First-principles data

Mo4S5Te3 (space group Pm) (+2% uniaxial strain along [010]) was studied in HSE06@PBE, where its calculated lowest direct bandgap equals 1.513 eV.
monoclinic Pd₃Cd₄ (space group #12) was studied in DFT-PBE, where its density of states at the Fermi level equals 0.358 states/eV per atom.
monoclinic Ga₃PAs₂ (space group #8) (-1% uniaxial deformation along [010]) was studied in DFT-PBEsol, where its calculated lowest direct bandgap equals 0.494 eV.
tetragonal Pb₂NbZrO₆ (space group #123) ((001) in-plane biaxial strain of -1%) was studied in DFT-r2SCAN, where its calculated energy gap equals 0.00 eV.
Within DFT-HSE06, hexagonal Al₂NP (space group #187) (remark: doubtful: the step to a band edge, which was taken from another method's bands, may not hold here) is found to have a calculated energy gap of 0.00 eV.
tetragonal HfSiC₂ (space group #115) was studied in SevenNet-l3i5 (machine-learned potential) (remark: doubtful: it relaxed to a cell whose proportions differ from the given one's by over 8%), where its elastic modulus C44 equals 31.52 GPa.
Within rev-vdW-DF2, trigonal Ge₂TiSbTe₅ (space group #156) (remark: doubtful) is found to have an average DOS within approximately ±0.2 eV of the Fermi level of 0.378 states/eV per atom and a degree of spin polarisation around E_F of 77.89 %.
Within AM05, hexagonal ScV₂N₂Cl (space group #187) is found to have an average DOS within approximately ±0.2 eV of the Fermi level of 0.633 states/eV per atom.
Within DFT-PBE, LiCl (space group P63mc) (at 1 GPa) is found to have a lattice parameter a of 3.875 Å, a lattice parameter c of 6.194 Å, a ρ_calc of 1.747 g/cm^3, an average nearest-neighbor distance of 2.355 Å, a smallest first-neighbour distance of chlorine of 2.355 Å and a maximum first-shell Cl–neighbour separation r_max of 2.362 Å. Measurements on LiCl (P63mc) find a = 3.852, c = 6.118 Å (film, 223 K, powder X-ray diffraction). Measurements on LiCl (rock-salt, Fm-3m) at ambient pressure find a density of 2.07 g/cm³.
rhombohedral In₂NSe (space group #166) was studied in DFT-PBE, where its E_form equals 0.12 eV atom⁻¹.
orthorhombic Fe₃Pt₂Ni₇ (space group #47) was studied in MACE-MPA-0 (machine-learned potential), where its lowest optical phonon frequency at Γ (imaginary shown as negative) equals 83.74 1/cm.
Within PBE+D3(BJ), monoclinic BiP₂ (space group #11) is found to have an average Bi-site bond length (8 nearest neighbors) of 3.100 Å.
hexagonal V₃S₄ (space group #176) was studied in DFT-r2SCAN, where its average volume per atom equals 16.5 A^3/atom. Measurements on it find a volume of 16.99 Å³/atom (295 K, diffraction).
Within rSCAN, a sheet of BiSbSeTe2 (+4% biaxial strain in its plane) is found to have a conduction-band effective mass of 0.10 m0.
Within DFT (LDA), Pb2ScTaO6 (space group Pmm2) (remark: doubtful) is found to have a directional harmonic mean hole mass ⟨1/m_h*⟩⁻¹ of 0.493 m0.
Within DFT-PBE, Hf₂InC MAX phase ((0001) in-plane biaxial strain of +1.5%) is found to have a lattice parameter a of 3.374 Å, a lattice parameter c of 14.77 Å, a ρ_calc of 11.03 g/cm^3, an average nearest-neighbor distance of 2.507 Å, a smallest first-neighbour distance of carbon of 2.290 Å and a maximum first-shell C–neighbour separation r_max of 2.290 Å. As measured, unstrained Hf2InC (MAX phase, P63/mmc) has a = 3.3, c = 14.73 Å. As measured, unstrained Hf2InC (P63/mmc) has a density of 11.57 g/cm³ (theoretical density from lattice parameters).
rutile NbO2 (space group P42/mnm) (at 4 GPa) was studied in DFT-PBEsol, where its calculated energy gap equals 0.00 eV. When NbO2 (I41/a) at ambient pressure is measured, the band gap is 0.88 eV.
Within DFT-PBE, tetragonal CsRbSn₂Cl₆ (space group #123) is found to have a ρ_calc of 3.123 g/cm^3, an average nearest-neighbor distance of 3.033 Å, a lattice parameter a of 5.622 Å, a lattice parameter c of 11.25 Å and an average Cl-site bond length (2 nearest neighbors) of 2.812 Å.
rhombohedral Ge₃Si (space group #160) ((11-20) in-plane biaxial strain of +2.4%) was studied in GFN1-xTB (tight binding), where its lowest optical phonon frequency at Γ (imaginary shown as negative) equals 61.29 1/cm.
B2NP (space group P-3m1) (at 1 GPa) was studied in GFN1-xTB (tight binding), where its calculated energy gap equals 0.00 eV.
Within LDA+U, CrVO4-type PVO₄ (space group #63) (ferromagnetically ordered) is found to have a calculated energy gap of 1.98 eV.
tetragonal CaCuNiP₂ (space group #119) was studied in MACE-MPA-0 (machine-learned potential), where its compression modulus equals 88 GPa.
Within DFT-PBEsol, AgAuF4 (space group I4/mcm) (-2% biaxial strain in the (001) plane) is found to have an energy difference ΔE with respect to the unstrained lattice of 2.577 meV atom⁻¹ and an average in-plane normal stress (+ tensile, − compressive) of -1.189 GPa.
Within DFT-r2SCAN, alpha-cristobalite SiO₂ (space group #92) (remark: doubtful: it includes the strain energy of another functional's geometry) is found to have an energy difference ΔE with respect to the C2221 phase of -2.89 meV atom⁻¹.
AuCu3-type MgPd₃ was studied in DFT-r2SCAN, where its average volume per atom equals 15.2 A^3/atom.
Within LAK, Sc2In2AlN5 (space group R3m) (-0.75% uniaxial strain along [0001]) is found to have a conduction-band effective mass of 0.52 m0.
cubic ZrN was studied in DFT-PBE, where its average DOS within approximately ±0.2 eV of the Fermi level equals 0.332 states/eV per atom, its Fermi-surface average of v_F equals 10.19 10⁵ m/s, its G_Hill equals 151.6 GPa, its VRH-averaged elastic modulus E equals 378.9 GPa, its elastic modulus C11 equals 533.0 GPa and its elastic modulus C12 equals 112.2 GPa. Experiment gives it a shear modulus of 153 GPa (rock salt, average shear modulus), a Young's modulus of 510 GPa (fcc), a C11 of 471 GPa (295 K, neutron scattering) and a C12 of 88 GPa (295 K, neutron scattering).
Within PBEsol+D3(BJ), tetragonal B₂SbAs (space group #115) is found to have a Debye temperature from elastic constants of 559.7 K.
tetragonal Ruddlesden-Popper Sr₃Hf₂O₇ (-1.2% uniaxial deformation along [110]) was studied in CHGNet 0.3.0 (machine-learned potential), where its energy difference ΔE with respect to the unstrained lattice equals 0.861 meV atom⁻¹ and its uniaxial stress σ (positive in tension) equals -1.591 GPa.
Within DFT (LDA), LaZn (space group Pm-3m) is found to have an average DOS within approximately ±0.2 eV of the Fermi level of 0.965 states/eV per atom, a Fermi-surface average of v_F of 4.704 10⁵ m/s, a G_Hill of 27.39 GPa, a VRH-averaged elastic modulus E of 71.18 GPa, an elastic modulus C11 of 78.78 GPa and an elastic modulus C12 of 49.37 GPa.
dolomite CaMgC₂O₆ (space group #148) ((0001) in-plane biaxial strain of -3.6%) was studied in HSE06@PBE, where its calculated lowest direct bandgap equals 7.622 eV.
Within DFT-PBEsol, cubic LaLi (space group #221) is found to have an average volume per atom of 27.8 A^3/atom.